Simulation summary

Q: What does r²SCAN give for a free-standing 2D crystal of ZnSiS₃?
A: The density of states within about 0.2 eV of the Fermi level is 0.192 states/eV per atom.

Task: estimate the GGA-PBEsol result for ordered W₀.₇₅Mo₀.₂₅O₃ (space group P4mm, tetragonal) (remark: doubtful).
Answer: hole mass (harmonic mean over directions) 1.631 m_e

Q: What does GGA-PBEsol give for Cu₃S₂Se (space group P6̄m2, hexagonal) (uniaxially strained by +2.4% along [0001])?
A: The density of states within about 0.4 eV of the Fermi level is 0.302 states/eV per atom and the energy relative to the unstrained cell is 3.728 meV/atom.

Task: estimate the rev-vdW-DF2 result for orthorhombic GeSe.
Answer: electron effective mass 0.23 electron masses

Q: What does PBE+U give for rutile-type VF₂ (ε_biax = +1% in the (001) plane)?
A: The volume is 13 Å³ per atom.
In the lab, unstrained VF2 (P42/mnm) shows a volume of 12.44 Å³/atom (diffraction).

Q: What does GGA-PBE give for spinel CuCr₂Se₄?
A: The magnetic moment is 0.7 μB per atom.
As measured, it has a saturation moment per atom of 0.7186 μB (4.2 K, magnetometry).

Q: What does vdW-DF-C09 give for FeCoB₂ (space group Pmc2₁, orthorhombic) (ε_biax = -3.6% in the (001) plane)?
A: The magnetic moment is 0.3 μB per atom.

Task: estimate the PBE+D3 result for Sb3AsSe3 (space group R3m) (+2.4% uniaxial strain along [1-100]).
Answer: theoretical band gap 0.8 eV